rev-vdW-DF2 predicts that HfZrNb2Se8 (space group P2/m) has a volume of 23 Å³ per atom.
PET-OMat-S (machine-learned potential) predicts that Ag2Cu2NiPdSn2 (space group Pm) (3 + 3 superlattice) has a volume of 16 Å³ per atom.
PBE gives AgBaAs (space group P6_3/mmc) a volume of 29 Å³ per atom. Measurements on it find a volume of 27.32 Å³/atom (diffraction).
CHGNet 0.3.0 (machine-learned potential) gives ordered Ba0.5Sr0.5HfO3 (space group Fm-3m) a volume of 15 Å³ per atom.
PBE+D3(BJ) predicts that ordered W0.5Mo0.5STe0.5Se0.5 (space group P3m1) (2/2 SL) has a volume of 19 Å³ per atom.
LDA gives ordered Mn3In0.5Ga0.5C (space group Fm-3m) (1/1 SL) a volume of 11 Å³ per atom.
r2SCAN gives BiBa4Sb (space group I4mm) (1/1 SL) a volume of 44 Å³ per atom.
PBE gives ordered Ba0.5Sr0.5ZrO3 (space group P4/mmm) a volume of 15 Å³ per atom.
LDA gives GaAlP2 (space group Pmc21) a volume of 20 Å³ per atom.
MACE-MPA-0 (machine-learned potential) gives ordered Al0.5Ga0.5P0.5As0.5 (space group R3m) (1/1 SL) a volume of 22 Å³ per atom.
PBEsol gives ThNCl (space group P4/nmm) a volume of 19 Å³ per atom.
PBEsol gives TaSiC2 (space group P6_3mc) a volume of 12 Å³ per atom.
PET-OMat-S (machine-learned potential) gives CoPt2Ni (space group Pmmm) a volume of 13 Å³ per atom.
PET-OMAD-S (machine-learned potential) predicts that Al4Ru2NbTi (space group P-4m2) (remark: doubtful: it relaxed to a cell whose proportions differ from the given one's by over 8%) has a volume of 15 Å³ per atom.
PBE gives K2SeBr6 (space group Fm-3m) a volume of 34 Å³ per atom. In the lab, it shows a volume of 30.91 Å³/atom (diffraction).
PBE+rVV10L gives BiAgBa (space group P6_3/mmc) a volume of 33 Å³ per atom. Experimentally, it has a volume of 32.39 Å³/atom (diffraction).
PET-OMat-S (machine-learned potential) predicts that SnPb (space group P4/nmm) (2 + 2 superlattice) has a volume of 30 Å³ per atom.
LDA gives ordered W0.5Mo0.5Se2 (space group P-6m2) a volume of 19 Å³ per atom.
PBE gives SrCaH4 (space group P4/mmm) (1 + 1 superlattice) a volume of 15 Å³ per atom.
r2SCAN gives InBr (space group Cmcm) a volume of 33 Å³ per atom. Experiment gives it a volume of 32.67 Å³/atom (diffraction).
PBE predicts that Mg3Zn3SSe5 (space group Cm) (2 + 2 superlattice) has a volume of 25 Å³ per atom.
PBEsol gives CsCl-type RbBr (space group Pm-3m) a volume of 33 Å³ per atom. Measurements on RbBr (Fm-3m) find a volume of 40.65 Å³/atom (diffraction).
PBEsol predicts that Cu2Pt2RuCoTi2 (space group Pmmm) (2/2 SL) has a volume of 13 Å³ per atom.
PET-OMAD-S+D3(BJ) (machine-learned potential) predicts that Cd3STe2 (space group Imm2) has a volume of 30 Å³ per atom.
PBEsol predicts that Pt2Ni (space group Fm-3m) has a volume of 15 Å³ per atom.
LDA gives Sn2MgI3Br3 (space group P31m) (1/1 SL) a volume of 33 Å³ per atom.
r2SCAN predicts that ordered BaZr0.5Ti0.5O3 (space group P4/mmm) (1/1 SL) has a volume of 14 Å³ per atom.
PET-MAD-S 1.6 (machine-learned potential) gives YAgSn (space group P63mc) a volume of 24 Å³ per atom.
PBE predicts that FeCo2BSn (space group P4/mmm) has a volume of 12 Å³ per atom.
PET-OMAD-S (machine-learned potential) predicts that IrAg (space group P4/mmm) (1/1 SL) has a volume of 15 Å³ per atom.
PBE gives NiPtCoFe (space group Pmmm) a volume of 12 Å³ per atom.
PBE+D3(BJ) predicts that HgCuLi2Sb2 (space group P3m1) (3/3 SL) has a volume of 21 Å³ per atom.